DFT results

In₃NAs₂ (space group I4̄m2) was studied in DFT (PBEsol) (remark: without LO-TO splitting), where its highest zone-center phonon equals 381 cm⁻¹.
the Zn-Pt compound ZnPt (space group P6̄m2) (with the lattice vectors of LiPt) was studied in DFT (PBEsol) (remark: without LO-TO splitting), where its highest zone-center phonon equals 252 cm⁻¹.
Experiment gives Sn (alpha (diamond cubic), Fd-3m) a highest zone-centre phonon of 196.7 cm⁻¹ (film, 300 K, Raman mapping). α-Sn (space group Fd-3m) (-1.5% biaxial strain in the (001) plane) was studied in DFT (PBE) (remark: without LO-TO splitting), where its highest zone-center phonon equals 178 cm⁻¹.
AlB2-type TiB2 (space group P6/mmm) (+2% biaxial strain in the (0001) plane) was studied in DFT (r2SCAN) (remark: without LO-TO splitting), where its highest zone-center phonon equals 807 cm⁻¹.
Within DFT (PBE), ordered Sc₀.₅Al₀.₅N (space group P4̄m2) (-1.6% (001) biaxial strain) (remark: without LO-TO splitting) is found to have a highest zone-center phonon of 663 cm⁻¹.
When Ge (4-layer polytype, P63/mmc) at ambient pressure is measured, the highest zone-centre phonon is 299 cm⁻¹ (powder, Raman). hexagonal-diamond Ge (space group P63/mmc) (at 6 GPa) was studied in PET-OMAD-S (machine-learned potential) (remark: without LO-TO splitting), where its highest zone-center phonon equals 311 cm⁻¹.
Measurements on NbAs (body-centred tetragonal, non-centrosymmetric (C4v), I41md) find a highest zone-centre phonon of 275 cm⁻¹ (single crystal, 300 K, Raman spectroscopy). NbAs (niobium monoarsenide) (space group P6₃/mmc) was studied in DFT (PBEsol) (remark: without LO-TO splitting), where its highest zone-center phonon equals 257 cm⁻¹.
L11 PtCu (space group R-3m) (+3% biaxial strain in the (0001) plane) was studied in MEAM (force field) (remark: without LO-TO splitting), where its highest zone-center phonon equals 181 cm⁻¹.
Within PET-OMAD-S (machine-learned potential), InI (indium monoiodide) (space group Cmcm) (P = 2 GPa) (remark: without LO-TO splitting) is found to have a highest zone-center phonon of 107 cm⁻¹.
Measurements on Mg (hcp, P63/mmc) at ambient pressure find a highest zone-centre phonon of 7.23 THz (290 K, Γ3+ mode, from force-constant fit to measured phonon data). hcp Mg (space group P63/mmc) (at 2 GPa) was studied in PET-OMAD-S (machine-learned potential) (remark: without LO-TO splitting), where its highest zone-center phonon equals 274 cm⁻¹.
Within PET-OMAD-S (machine-learned potential), antifluorite sodium monoxide (P = 2.5 GPa) (remark: without LO-TO splitting) is found to have a highest zone-center phonon of 302 cm⁻¹.
NaGe3 (space group Pm-3m) was studied in DFT (PBEsol) (remark: without LO-TO splitting), where its highest zone-center phonon equals 230 cm⁻¹.